First-principles data

## SnGeO4 (I-4m2, #119), under biaxial strain of -2.4% in the (001) plane, other dimensions fixed
GW (G₀W₀@r2SCAN) results
theoretical smallest direct gap: 4.828 eV

## trigonal Se (P3121)
r2SCAN+D3(BJ) results
theoretical smallest direct gap: 1.283 eV
measured: smallest direct gap 1.95 eV (at an unstated temperature)

## GaLa2SbTe6 (Cm, #8), at the lattice parameters of La2InSbTe6
optB86b-vdW results
remark: doubtful: the gap is so narrow that the bands may be crossed or inverted
theoretical smallest direct gap: 0.446 eV

## Al3P2Sb (P3m1, #156)
DFT-HSE06 results
theoretical smallest direct gap: 1.472 eV

## TiAg2BaF8 (P2/m, #10)
DFT-HSE06 results
theoretical smallest direct gap: 3.806 eV

## Sc2AlN3 (C2/m)
evGW@r2SCAN results
theoretical smallest direct gap: 2.756 eV

## CuKTe (Cmcm, #63)
DFT-HSE06 results
remark: doubtful: the cell isn't fully relaxed
theoretical smallest direct gap: 3.129 eV
hole mass (harmonic mean over directions): 1.043 m_e

## IGZO (InGaZnO4) (R3m, #160)
DFT-PBEsol results
theoretical smallest direct gap: 1.173 eV
measured: InGaZnO4 (R-3m): band gap 3.27 eV (powder, optical gap)

## SiGe (P-3m1, #164), -1.5% isotropic strain within the (0001) plane
BEEF-vdW results
theoretical smallest direct gap: 0.229 eV

## SnGeSeTe (R3m, #160), +1.5% isotropic strain within the (0001) plane
HISS results
theoretical smallest direct gap: 0.838 eV

## GaAl2As2Bi (I-4m2, #119)
M06 results
theoretical smallest direct gap: 1.375 eV

## TlMgSb (P4/nmm, #129)
N12-SX results
theoretical smallest direct gap: 1.157 eV

## Ga3InP3As (R3m, #160), -0.5% isotropic strain within the (0001) plane
vdW-DF-cx results
theoretical smallest direct gap: 0.389 eV

## Cd3HgSe3Te (P3m1, #156)
mTASK results
theoretical smallest direct gap: 0.893 eV

## HP1-SiS2 (P21/c), at 8 GPa
HSE06+D3 results
theoretical smallest direct gap: 3.167 eV

## Hf2Zr2S3Se5 (P3m1), -1.5% biaxial strain in the (0001) plane
TASK results
theoretical smallest direct gap: 1.546 eV

## Sr2CdO2ClBr (I4mm)
WC results
theoretical smallest direct gap: 2.897 eV

## CsMgAgTe2 (Cmme)
DFT (LDA) results
theoretical smallest direct gap: 2.180 eV

## Sc2Sr3O5Te (P4/mmm, #123)
DFT-HSE06 results
theoretical smallest direct gap: 3.363 eV
median energy of the optical transitions: 7.795 eV

## Sc2CaSe4 (I422, #97)
DFT-PBEsol results
theoretical smallest direct gap: 1.048 eV

## CaKSb (P4/nmm, #129)
r2SCAN0 results
theoretical smallest direct gap: 3.243 eV
median energy of the optical transitions: 5.077 eV

## Ca2AuP (Fm-3m)
DFT-HSE06 results
theoretical smallest direct gap: 0.652 eV

## Sr4P2ClBr (P2/m)
DFT-HSE06 results
theoretical smallest direct gap: 2.238 eV

## Lu2O2Te (P-3m1), +1% biaxial strain in the (10-10) plane
r2SCAN+D4 results
theoretical smallest direct gap: 0.649 eV